Computed values

ordered GeS0.5Se0.5, 2D sheet by GGA-PBEsol (remark: doubtful) => mean electron effective mass 0.30 m_e
rock-salt strontium monosulfide (Fm-3m, #225), under uniaxial strain of +3% in the [001] direction, other dimensions fixed by PBEsol+D3(BJ) => hole mass (harmonic mean over directions) 0.496 m_e, energy relative to the unstrained cell 8.998 meV/atom, uniaxial stress, positive in tension 3.508 GPa
Ta2NbWO8 (Imm2, #44), (001)-plane biaxial strain: -1.6% by GGA-PBEsol => lattice constant a 6.842 Å, lattice constant b 6.845 Å, lattice constant c 5.858 Å, density 9.282 g/cm³, mean distance to the nearest neighbour 1.976 Å, shortest distance from O to its first shell of neighbours 1.918 Å
LaTi2BiO6 (R32), +1.6% biaxial strain in the (0001) plane, other dimensions held by SCAN => density of states within about 0.2 eV of the Fermi level 0.378 states/eV per atom
Ba2Ti2N3F3 (P-4m2, #115) by GGA-PBE => formation energy -2.18 eV/atom
copper (Cu) by GGA-PBEsol => elastic constant C44 92.13 GPa, Poisson's ratio (Hill average) 0.341, longitudinal speed of sound in a polycrystal 5.122 km/s, transverse speed of sound in a polycrystal 2.515 km/s, elastic Debye temperature 374.2 K; vs observed: C44 = 75.4 GPa (cubic, single crystal, 298 K), Poisson's ratio = 0.33 (fcc, polycrystal), longitudinal speed of sound = 4.76 km/s (polycrystal, 295 K), transverse speed of sound = 2300 m/s, or 2.3 km/s (fcc), Debye temperature = 343 K (compiled low-temperature limit)
sodium metaniobate (NaNbO3) (R3c, #161) by PET-OMAD-S (machine-learned potential) => bulk modulus 111 GPa; vs observed: NaNbO3 (Pbcm): bulk modulus = 157.5 GPa (298 K)
RbPbI2Br (Pmmm, #47), under 4 GPa by PBE+D3(BJ) => calculated smallest direct gap 1.917 eV